{"formula": "AlPt2Co3", "sg": "#123", "case": "(101) surface plane, 10.4 Å thick film", "xc": "PBEsol", "electron work function [eV]": 4.87}
{"formula": "Cd4SSe3", "sg": "#12", "case": "(010) surface plane, 5.9 Å thick film", "xc": "r²SCAN", "N(E) within ~0.2 eV of E_F [states/eV per atom]": 0.299}
{"formula": "ZrP2O6F2", "sg": "#164", "case": "2D slab, 3L", "xc": "r2SCAN+D3(BJ)-ATM", "energy of cleavage [J/m²]": 0.24}
{"formula": "Sc2BiTe", "sg": "R3m", "case": "neutral Bi-on-Sc antisite (site 2 of 2), 28-atom cell, from the pure elements", "xc": "r²SCAN", "formation energy [eV]": 3.32}
{"formula": "PbZr2O2", "sg": "#139", "case": "Hf incorporated on the Zr sublattice, Hf doping level: 25%", "xc": "r2SCAN+rVV10", "N(E) within ~0.4 eV of E_F [states/eV per atom]": 0.408}
{"formula": "RhCaSb2", "sg": "#160", "xc": "PET-OMat-S (machine-learned potential)", "wavenumber of the lowest-lying optical phonon at the Brillouin zone centre (negative if imaginary) [cm-1]": 121.4}
{"formula": "VNaCs2F6", "sg": "#166", "case": "neutral vacancy on the F sublattice (site 1 of 2), 40-atom supercell", "xc": "r²SCAN", "total spin magnetic moment of the cell [Bohr magnetons]": 9, "largest atomic spin magnetic moment [Bohr magnetons]": 2.123}
{"formula": "PtTeSe4", "sg": "#2", "case": "2D slab, 1 layer thick", "xc": "TM", "remark": "doubtful", "CBM effective mass [m_0]": 0.56}
{"formula": "Zn4Hg2S3Se3", "sg": "#1", "case": "Bi incorporated on the S sublattice (site 2 of 3), 1 out of 6", "xc": "PBEsol", "substitution energy E_sub [eV]": 2.41}
{"formula": "PdNiGe", "sg": "#189", "xc": "PBEsol", "enthalpy of formation [eV/atom]": -0.37}
{"formula": "Mg2Cd3Se3Te2", "sg": "R3m", "case": "(11-20) surface, 8.8 Å film", "xc": "HISS", "ionization energy [eV]": 6.39}
{"formula": "Al4AgNi3", "sg": "#123", "case": "neutral antisite Ni on the Ag sublattice, 32-site supercell, all Δμ = 0 relative to the elemental phases", "xc": "MACE-MPA-0 (machine-learned potential)", "formation energy [eV]": -0.56}
{"formula": "Nb2Ta4HfC7", "sg": "#2", "xc": "MGGAC", "N(E) within ~0.4 eV of E_F [states/eV per atom]": 0.281}
{"formula": "U4N4ICl3", "sg": "#107", "xc": "SevenNet-l3i5 (machine-learned potential)", "polycrystalline shear modulus in the Voigt-Reuss-Hill approximation [GPa]": 12.43, "modulus of elasticity (Hill average) [GPa]": 30.98, "largest normal-mode wavenumber at the simulation cell's Brillouin-zone center [cm-1]": 584.5, "Poisson's ratio ν_H in the Hill approximation": 0.246}
{"formula": "Sc8C2O", "sg": "#12", "xc": "SevenNet-0 (machine-learned potential)", "remark": "without LO-TO splitting", "ω_max(Γ) [cm-1]": 560}
{"formula": "HfZr2S6", "sg": "P-3m1", "case": "(11-20) surface, 4.7 Å film", "xc": "HSE06", "ionization energy [eV]": 5.66}
{"formula": "Ir4Mn", "sg": "#87", "case": "(001) surface plane, 7.6 Å thick film", "xc": "HSE06", "remark": "not the ground state", "net spin moment [μB/atom]": 0.61}
{"formula": "BiInTe2", "sg": "#160", "case": "(11-20) surface plane, 13.1 Å thick film", "xc": "r²SCAN", "E_surf [J/m²]": 0.26}
{"formula": "AlB2-type TiB2", "sg": "P6/mmm", "case": "P substituting for B, 1 in 16", "xc": "HSE06", "remark": "doubtful: it includes the strain energy of another functional's geometry", "substitution energy E_sub [eV]": 3.01}
{"formula": "AgZrHf", "sg": "#123", "case": "(110) surface plane, 9.0 Å thick film", "xc": "vdW-DF-cx", "electron work function [eV]": 3.89}
{"formula": "PtV11", "sg": "#71", "xc": "r²SCAN", "N(E) within ~0.4 eV of E_F [states/eV per atom]": 1.098}
{"formula": "In8AlAs9", "sg": "#160", "case": "far configuration", "xc": "HSE06", "length of lattice vector a [Å]": 12.83, "unit-cell edge length c [Å]": 21.05, "shortest Al···Al pair distance d_min [Å]": 7.020}
{"formula": "Pb2KC2O6F", "sg": "#194", "xc": "rVV10", "volume [Å³/atom]": 14.4, "lab value": "volume 14.12 Å³/atom (296 K, diffraction)"}
{"formula": "Sn2Ni2Sr2N", "sg": "#12", "xc": "HSE06", "calculated energy gap [eV]": 0.00}
{"formula": "Mn3Ge", "sg": "#221", "xc": "r²SCAN", "remark": "doubtful", "enthalpy of formation [eV/atom]": -0.07}
{"formula": "In3RhLa3Si2", "sg": "#157", "case": "Al incorporated on the In sublattice, 1 out of 9", "xc": "r²SCAN", "length of lattice vector a [Å]": 7.438, "unit-cell edge length c [Å]": 4.495, "⟨d_NN⟩ (dopant site, 12-fold coordination) [Å]": 3.160, "ΔV_atom/V_atom [%]": -0.944}
{"formula": "Pd2PtHf", "sg": "#123", "case": "neutral vacancy on the Hf sublattice, 32-site supercell, all Δμ = 0 relative to the elemental phases", "xc": "HSE06", "remark": "doubtful: it includes the strain energy of another functional's geometry", "formation energy [eV]": 4.43}
{"formula": "Sr2MgH6", "sg": "P-3m1", "xc": "PBEsol", "volume [Å³/atom]": 11.7}
{"formula": "VNbTa2N4", "sg": "#25", "case": "O incorporated on the N sublattice (next to 1 Nb, 3 Ta and 2 V), 1 out of 16", "xc": "r²SCAN", "N(E) within ~0.4 eV of E_F [states/eV per atom]": 0.127}
{"formula": "Mo2W5Nb", "sg": "#12", "case": "neutral antisite Nb on the W sublattice (next to 2 Nb and 6 W), 24-site supercell, all Δμ = 0 relative to the elemental phases", "xc": "PBEsol", "formation energy [eV]": -0.17}
{"formula": "In5AsSb4", "sg": "#8", "xc": "HISS+SOC", "calculated direct gap E_g,dir [eV]": 0.231}
{"formula": "NiCo3Si8", "sg": "#123", "xc": "LDA", "N(E) within ~0.4 eV of E_F [states/eV per atom]": 0.286}